Calculated properties

Formula; Symmetry; System; Functional; Remark; Result; experimental value
Ca4AsSe2Cl; I4/mmm; -; MACE-MPA-0 (machine-learned potential); -; bulk modulus 44 GPa; -
GeMgO3; R3; -3.6% equibiaxial strain in (0001); HSE06; -; strain normal to the (0001) plane 2.241 %; -
ordered Ba3Si0.5Ge0.5O; P4/mmm; -; PBEsol; -; volume 29.7 Å³ per atom; -
NbSTe; Cm; -; HSEsol; -; theoretical band gap 0.00 eV; -
Co2HfMg; Fm-3m; -; r2SCAN; -; volume 14.0 Å³ per atom; -
AlIr2Zn; Pm-3m; -; GAM; -; energy of formation -0.60 eV per atom; -
C20H16Cl4Cu4As4; P-1; -; r2SCAN+rVV10; -; theoretical smallest direct gap 1.621 eV; -
Li2O; Pnma; -; PET-MAD-S 1.6+D3(BJ) (machine-learned potential); -; volume 7.3 Å³ per atom; Li2O (Fm-3m): volume = 8.26 Å³/atom (diffraction)
La3YIn4; P4/mmm; +4.5% uniaxial strain along [100]; r2SCAN; doubtful: the k-mesh, or the interpolation on it, may be too coarse; "energy relative to the unstrained cell 3.480 meV/atom; uniaxial stress, positive in tension 0.466 GPa"; -
In2GaAlN4; Amm2; -; LDA; -; median energy of the optical transitions 5.880 eV; -
Au; -; -; AM05; -; volume 16.9 Å³ per atom; volume = 16.96 Å³/atom (diffraction)
V2Ni3; I4/mmm; -; RPA@r2SCAN; -; energy of formation -0.14 eV per atom; -
ordered Na0.5Li0.5NbTe2; P-3m1; at the lattice parameters of NaLiNb2Se4; PBEsol; -; bulk modulus 137 GPa; -
CdCl2-type Cl2Mg; -; -; rev-vdW-DF2; -; volume 22.1 Å³ per atom; volume = 21.88 Å³/atom (diffraction)
kotulskite (PdTe); -; -; PBEsol; -; volume 21.0 Å³ per atom; volume = 21.17 Å³/atom (diffraction)
FeLi2Ni; P4mm; -; PBEsol; -; lowest optical phonon at the zone centre (negative if imaginary) 153.6 cm⁻¹; -
CuPAsN; I212121; -; PET-OMat-S (machine-learned potential); without LO-TO splitting; top optical phonon 878 cm⁻¹; -
PdTa; R-3m; -; SevenNet-0 (machine-learned potential); -; "shear modulus (Hill average) 33.57 GPa; Young's modulus (Hill average) 95.67 GPa; energy relative to the P4/nmm structure 253.7 meV/atom; Poisson's ratio (Hill average) 0.425; longitudinal speed of sound in a polycrystal 4.247 km/s; transverse speed of sound in a polycrystal 1.533 km/s"; -
chalcopyrite BCuSe2; -; -; r2SCAN; -; median energy of the optical transitions 5.032 eV; -
Ca3HfO8Sr3; C2/m; [001] axis strained uniaxially by -1%; HSE06; -; volume 15.9 Å³ per atom; -
H-type La2O7Si2; -; [010] axis strained uniaxially by -0.75%; PBEsol; -; "energy relative to the unstrained cell 0.343 meV/atom; uniaxial stress, positive in tension -1.141 GPa"; -
D022 NbAl3; I4/mmm; -; LDA (VWN); -; theoretical band gap 0.00 eV; NbAl3 (phase not stated): band gap = 0 eV (metallic, no gap)
O2Si; P21/c; -1.5% equibiaxial strain in (100); r2SCAN; without LO-TO splitting; top optical phonon 1272 cm⁻¹; unstrained O2Si (rutile (stishovite), P42/mnm): highest zone-centre phonon = 967 cm⁻¹ (Raman scattering)
Au2CdSe3SiTe; Cm; -; LMBJ; -; hole mass (harmonic mean over directions) 0.603 m_e; -
NiTa2Se6; C2/m; at 2 GPa; r2SCAN+rVV10; -; "lattice constant a 12.22 Å; lattice constant b 3.368 Å; lattice constant c 10.20 Å; density 7.931 g/cm³; mean distance to the nearest neighbour 2.438 Å; shortest distance from Ni to its first shell of neighbours 2.301 Å"; -
MoNbO6Ti; P3m1; -; r2SCAN+rVV10; doubtful: a missing or small moment may come from starting with too little spin, or none; net moment 0.00 μB per atom; -
Pd8Ru; I4/mmm; -; LDA; doubtful; volume 14.1 Å³ per atom; -
Co4FeNi3; Pmm2; -; PBEsol; -; energy of formation 0.01 eV per atom; -
GaMg2NiO6; R3; -0.5% equibiaxial strain in (0001); PBEsol; -; volume 9.5 Å³ per atom; -
C12H10Cl2HgN2O4; P-1; -3% equibiaxial strain in (001); rVV10; doubtful; hole mass (harmonic mean over directions) 1.967 m_e; -
AuTi3; Pm-3m; at the lattice parameters of Ti3Cu; BLYP; without LO-TO splitting; top optical phonon 265 cm⁻¹; -
AgSbTl2; Amm2; -; LDA; doubtful: it includes the strain energy of another functional's geometry; energy of formation 0.13 eV per atom; -